According to DFT (LDA), mercury tin chloride (HgSnCl6) (space group R-3) has a computed band gap of 1.35 eV.
Measurements on unstrained Mg3V2O8 (Cmce) find an optical gap of 3.85 eV (fundamental absorption boundary, optical absorption). At the DSH level, magnesium vanadium oxide (Mg3V2O8) (space group Cmce) (under biaxial strain of +0.5% in the (100) plane) shows a computed band gap of 6.79 eV.
At the PBEsol+U level, copper nickel lead oxide (Cu2NiPbO4) (space group P2/m) (cell parameters taken from Cu2NiSnO4) (remark: doubtful: the gap is so narrow that the bands may be crossed or inverted) shows a computed band gap of 0.12 eV.
At the HISS level, MoRu4Al3 intermetallic (space group P4/mmm) shows a computed band gap of 0.00 eV.
According to DFT (LDA), ordered In0.75Ga0.25P0.75As0.25 (space group Pm) (P = 6 GPa) has a computed band gap of 0.61 eV.
At the r2SCAN-L level, In2NP (space group R3m) shows a computed band gap of 0.00 eV.
According to RS-DDH, CaGa4P4S (space group R3m) has a computed band gap of 1.69 eV.
According to HSE12s, silver copper aluminum sulfide (AgCu2AlS4) (space group I-42m) has a computed band gap of 0.00 eV.
At the rMS-RPBEl level, Ti3WC3N (space group R3m) shows a computed band gap of 0.00 eV.
According to MS2, NbZn2Al (space group P4/mmm) has a computed band gap of 0.00 eV.
According to HSE06+D3(BJ), ScSb3Se4Te2 (space group Pm) has a computed band gap of 0.71 eV.
When unstrained PdCoO2 (delafossite, R-3m) is measured, the band gap is 0 eV (metallic, no gap). At the hybrid DFT (HSE06) level, delafossite PdCoO2 ([11-20]–[1-100] shear strain: +2.4%) shows a computed band gap of 0.00 eV.
Experiment gives YLa (phase not stated) a band gap of 0 eV (a metal, no gap). At the hybrid DFT (HSE06) level, YLa intermetallic (space group P-3m1) shows a computed band gap of 0.00 eV.
According to PBEsol+DMFT, VWAl intermetallic (space group Cmcm) has a computed band gap of 0.00 eV.
According to HISS, cadmium mercury zinc selenide (Cd3Hg2Zn2Se7) (space group R3m) has a computed band gap of 1.18 eV.
According to mBJ, Al2NP (space group P3m1) has a computed band gap of 0.36 eV.